First-principles data

NbTiGdCaO₇ (Imma, #74) by r2SCAN meta-GGA → bulk modulus 178 GPa
Nb2CS2 (P3m1) by HSE06+D3 → volume 14.8 Å³/atom [lab value: Nb2CS2 (P-3m1): volume = 15.82 Å³/atom (diffraction)]
wurtzite AlSb by HSE06 hybrid DFT → calculated least direct gap 1.60 eV [lab value: AlSb (zincblende, F-43m): smallest direct gap = 2.4 eV]
Ir₂PtNaO₆ (Cmmm, #65), spin-orbit: if heavy by the Boltzmann equation for a metal (on r²SCAN's electron-phonon coupling, with PBEsol's spin-orbit correction) → phonon-limited resistivity at 300 K in r2SCAN, with any correction for spin-orbit coupling 66.66 μΩ cm, phonon-limited resistivity at 300 K along the best direction in r2SCAN, with any correction for spin-orbit coupling 32.06 μΩ cm, ratio of the highest to the lowest resistivity by direction in r2SCAN, with any correction for spin-orbit coupling 8.91, mean free path of electrons at 300 K in r2SCAN, with any correction for spin-orbit coupling 5.4 nm, Drude lifetime of the electrons at 300 K in r2SCAN, with any correction for spin-orbit coupling 19.2 fs, resistivity at 300 K of a square wire 8 nm wide in r2SCAN, with any correction for spin-orbit coupling 49.8 μΩ cm
GaPr₄LaH₄ (P3̄m1, #164) by DFT (PBEsol) → bulk modulus 40 GPa
NaSbSe2 (C2/c) by r2SCAN meta-GGA → static dielectric constant 29.9
Ag₂PtPdMg₄ (P4/mmm, #123) by r²SCAN+rVV10 → volume 16.5 Å³/atom
GaLiGeSi₂As₂ (R3m, #160), temperature: 300, mass of: Li, mass: 23.0 by Boltzmann equation in PET-MAD, on a structure that the potential relaxed and DFT didn't, with Li's mass set to 23 → mean lattice thermal conductivity at 300 K by the Boltzmann equation in a learned potential, with one element's mass changed 11.57 W/(m K), lattice thermal conductivity in its best direction at 300 K by the Boltzmann equation in a learned potential, with one element's mass changed 15.15 W/(m K), lattice thermal conductivity in its worst direction at 300 K by the Boltzmann equation in a learned potential, with one element's mass changed 4.42 W/(m K), ratio of the best direction's lattice thermal conductivity to the worst's at 300 K by the Boltzmann equation in a learned potential, with one element's mass changed 3.43, mean lattice thermal conductivity with one isotope of each element at 300 K by the Boltzmann equation in a learned potential, with one element's mass changed 12.03 W/(m K), mean width of the phonons, as a share of their frequency, at 300 K by the Boltzmann equation in a learned potential, with one element's mass changed 0.96 %
Be₃BAs₄ (I4̄2m, #121) by r2SCAN meta-GGA → calculated band gap 0.00 eV
ZnBeSi₂P₄ (I4̄, #82) by r2SCAN meta-GGA → formation energy -0.42 eV/atom
Sn₂Co₃V₂ (R3m, #160) by r2SCAN meta-GGA → formation energy -0.05 eV/atom
Ge₅S₁₈ (P2, #3) by optB86b-vdW → formation energy -0.19 eV/atom
CrLu₂SbO₇ (P4₁22, #91) by r²SCAN+U → volume 11.7 Å³/atom
Zn₄CdRb₂As₄ (Cmcm, #63) by r2SCAN meta-GGA → shear modulus 28 GPa, Young's modulus 71 GPa
Bi₃Ni₂Zr₂K (P3̄m1, #164) by r2SCAN meta-GGA → volume 25.4 Å³/atom
MnGe₂O₆ (P4₂/mnm, #136), temperature: 300, grain: 20 by Boltzmann equation in r²SCAN → mean width of the phonons, as a share of their frequency, at 300 K by the Boltzmann equation in r2SCAN 0.82 %, share of the lattice thermal conductivity that is tunnelling between modes at 300 K by the Boltzmann equation in r2SCAN 1.45 %
Bi2Sb2C3H6Te5Cl2 (P1) by rev-vdW-DF2 → calculated band gap 0.55 eV
MgCN₂ (R3̄m, #166) by r²SCAN with the gap of HSE06, with independent particles → highest principal long-wave refractive index 2.30, energy of the single oscillator that stands for its dispersion 8.3 eV
(210) MoHf surface (Pm3̄m, #221) by r2SCAN meta-GGA → surface energy 2.20 J/m2
VRh₂O₆ (P4₂/mnm, #136), double counting: following, bands: r2scan, kelvin: 600 by r²SCAN+DMFT at 600 K (remark: with mostly assumed scattering) → paramagnet's electronic thermal conductivity at 600 K by DMFT 3.1 W/(m K)
CoThSb (F4̄3m, #216) by r2SCAN meta-GGA → volume 22.9 Å³/atom
SnAgPdMg₂Sb (Pmm2, #25) by r²SCAN+rVV10 → density 6.47 g/cm³, energy above competing phases 31 meV/atom, cohesive energy 3.33 eV/atom, states at Fermi level 0.29 per eV per atom
NiFe₃ (Cmmm, #65) by G0W0@PBEsol → lifetime of electrons at 2 eV by G0W0 from PBEsol 3.6 fs, inelastic mean free path of electrons at 2 eV by G0W0 from PBEsol 1.1 nm, inelastic mean free path of electrons at 5 eV by G0W0 from PBEsol 1.2 nm, lifetime of holes at 2 eV by G0W0 from PBEsol 2.4 fs, inelastic mean free path of holes at 2 eV by G0W0 from PBEsol 0.5 nm, ratio of majority to minority electrons' paths at 2 eV by G0W0 from PBEsol 16.2
SnGe₂O₆ (P3̄1m, #162), temperature: 300 by Boltzmann equation in the hybrid HSE06 → mean lattice thermal conductivity at 300 K by the Boltzmann equation in HSE06 30.14 W/(m K), lattice thermal conductivity in its worst direction at 300 K by the Boltzmann equation in HSE06 29.81 W/(m K), ratio of the best direction's lattice thermal conductivity to the worst's at 300 K by the Boltzmann equation in HSE06 1.03, mean width of the phonons, as a share of their frequency, at 300 K by the Boltzmann equation in HSE06 0.85 %, share of the lattice thermal conductivity that is tunnelling between modes at 300 K by the Boltzmann equation in HSE06 1.14 %
zinc-blende CdSe (F-43m), wavelength: 630, thickness: 500, diameter: 5, bias: 0, gap: HSE06, bands: semilocal by AMSET (on r²SCAN's bands) → mobility of electrons in the photodiode 553.7 cm²/(V s), mobility of holes in the photodiode 30.0 cm²/(V s)
RbAu3Ga4S8 (Pbam) by r²SCANh → calculated least direct gap 2.88 eV, calculated band gap with spin-orbit coupling 2.76 eV, density 5.05 g/cm³, energy above competing phases 71 meV/atom
CoTa₄Si (I422, #97) by r2SCAN meta-GGA → largest atomic moment 0.52 μB, magnetisation 0.00 T, size of the spin polarisation at Fermi level 0.00 %, lead of parallel spins over the best other order -6 meV per magnetic atom
BiMgLaO (P4/nmm, #129), temperature: 300 by r2SCAN meta-GGA → lattice thermal conductivity in its best direction at 300 K by the Boltzmann equation in r2SCAN 4.75 W/(m K), mean lattice thermal conductivity with one isotope of each element at 300 K by the Boltzmann equation in r2SCAN 4.07 W/(m K), share of the heat-carrying phonons' scattering that is by four-phonon collisions at 300 K by the Boltzmann equation in r2SCAN 7.2 %, free path beyond which half of the heat is carried at 300 K by the Boltzmann equation in r2SCAN 19.1 nm, lattice thermal conductivity along a at 300 K by the Boltzmann equation in r2SCAN 4.75 W/(m K), lattice thermal conductivity along b at 300 K by the Boltzmann equation in r2SCAN 4.75 W/(m K)
(112) MgGeN₂ surface (P4̄m2, #115) by r²SCAN+rVV10 → surface energy 1.95 J/m2
CoGa4 (R-3m), (11-23) surface, no spin by r2SCAN meta-GGA → work function 4.39 eV
KSbO₃ (R3̄, #148) by r²SCAN+rVV10 → volume 15.2 Å³/atom [lab value: volume = 15.11 Å³/atom (diffraction)]
Bi₂Al₄InSb₃ (C2, #5) by HSE06+D3 → calculated band gap 1.39 eV